{"compound": "ordered CuBSe1.5S0.5", "space_group": "#5", "method": "DFT (r2SCAN)", "crystallographic density Dx [g cm⁻³]": 5.37, "formation energy with respect to competing phases [meV per atom]": 43, "E_coh [eV atom⁻¹]": 4.08}
{"compound": "Zr4Co3Ni", "space_group": "#229", "method": "DFT (r2SCAN)", "K0 [GPa]": 137}
{"compound": "TiSn15H64", "space_group": "#1", "method": "hybrid DFT (HSE06)", "calculated electronic band gap [eV]": 3.0}
{"compound": "Hg2Si2Sb3P", "space_group": "C2", "method": "r2SCAN+rVV10", "K0 [GPa]": 60}
{"compound": "Sr2TaN3", "space_group": "#15", "method": "hybrid DFT (HSE06)", "calculated smallest direct band-gap energy Eg,dir [eV]": 3.55, "calculated fundamental gap including spin–orbit effects [eV]": 3.50}
{"compound": "ScZr2Sn(041) slab", "space_group": "#63", "method": "DFT (r2SCAN)", "E_surf [J m⁻²]": 1.4}
{"compound": "La2Mg7", "space_group": "#166", "method": "r2SCAN+rVV10", "shear modulus G [GPa]": 22, "Young modulus [GPa]": 55}
{"compound": "ZnGa2SiAs4", "space_group": "I-42m", "system": "(211) surface", "method": "r2SCAN+rVV10", "E_surf [J m⁻²]": 1.0}
{"compound": "Ba7Cu16MnO16", "space_group": "#121", "method": "r2SCANh", "mean atomic volume [A^3/atom]": 16}
{"compound": "RbTi2OSe2", "space_group": "#123", "method": "DFT (r2SCAN)", "shear modulus G [GPa]": 35, "Young modulus [GPa]": 86}
{"compound": "Sc3MoO6", "space_group": "R-3", "system": "(11-20) surface", "method": "DFT (r2SCAN)", "E_surf [J m⁻²]": 1.5}
{"compound": "Pb4InTe5", "space_group": "C2/m", "method": "r2SCAN+rVV10", "magnetization M [Bohr magnetons per atom]": 0.0}
{"compound": "Y2Te5O13", "space_group": "#2", "method": "hybrid DFT (HSE06)", "calculated smallest direct band-gap energy Eg,dir [eV]": 4.38, "crystallographic density Dx [g cm⁻³]": 5.34, "formation energy with respect to competing phases [meV per atom]": -10}
{"compound": "ordered Sr0.25Ca0.75SnO3(010) slab", "space_group": "#6", "method": "r2SCAN+rVV10", "remark": "from the mean of two faces 1.9 eV apart; about 1.5 eV more on a face of like energy", "semilocal EA [eV]": 2.56, "ionization potential (semilocal DFT) [eV]": 5.67}
{"compound": "Na3HoI6", "space_group": "#5", "method": "r2SCAN+rVV10", "formation energy per atom [eV atom⁻¹]": -1.5}
{"compound": "HfSe2", "space_group": "#164", "system": "fluorine interstitial defect", "method": "the study of a defect (r2SCAN+rVV10, against HSE06's band edges)", "ΔEf of the defect at midgap under optimal growth conditions for its formation [eV]": 1.62, "interstitial formation energy at mid-gap (elemental reference) [eV]": -2.40}
{"compound": "Mo2O3(10-14) slab", "space_group": "#167", "method": "DFT (r2SCAN)", "E_surf [J m⁻²]": 2.3}
{"compound": "rhombohedral perovskite LaGaO3", "method": "r2SCAN+rVV10", "mean atomic volume [A^3/atom]": 12, "measured": "volume 11.91 Å³/atom (diffraction)"}
{"compound": "chalcopyrite CdSnAs2", "space_group": "I-42d", "method": "HSE06+D3", "mean atomic volume [A^3/atom]": 27}
{"compound": "Ti3SnO8", "space_group": "#3", "method": "r2SCANh", "mean atomic volume [A^3/atom]": 11}
{"compound": "ordered Sb2Te1.5Se1.5(11-20) slab", "space_group": "#160", "method": "r2SCAN+rVV10", "E_surf [J m⁻²]": 0.5}
{"compound": "SrBi2O6", "space_group": "#162", "method": "DD-r2SCANH with spin-orbit coupling", "difference between the lowest direct and fundamental band gaps (E_dir − Eg) in DD-r2SCANH [eV]": 0.09}
{"compound": "LaP7", "space_group": "#14", "method": "hybrid DFT (HSE06)", "magnetization M [Bohr magnetons per atom]": 0.0}
{"compound": "La3MoSi6O18", "space_group": "#143", "method": "hybrid DFT (HSE06)", "calculated electronic band gap [eV]": 3.7}